Calculated properties

In4PAs2Sb [P3m1]; DFT-LDA; average volume per atom 28.4 A^3/atom
Sr2HfSnO6 [P4/mmm]; GGA-PBE; average volume per atom 14.0 A^3/atom
NbSi3C4 [P3m1]; PET-MAD-S 1.6 (machine-learned potential); average volume per atom 11.3 A^3/atom
NbRu [R-3m]; PW91; average volume per atom 16.1 A^3/atom; vs measured: NbRu (P4/mmm): volume 15.88 Å³/atom (diffraction)
Ti3Co3Ge2Si [P-6], uniaxial [1-100] strain of +1.2%; GGA-PBEsol; average volume per atom 13.1 A^3/atom
HgCd2S2Se [Imm2]; SevenNet-0+D3(BJ) (machine-learned potential); average volume per atom 26.6 A^3/atom
Si5Ge4Sn [R3m], at 4 GPa; DFT-LDA; average volume per atom 21.1 A^3/atom
A-type scandium(III) oxide; rigid-ion Morse (force field); average volume per atom 11.7 A^3/atom; vs measured: Sc2O3 (Ia-3): volume 11.80 Å³/atom (diffraction)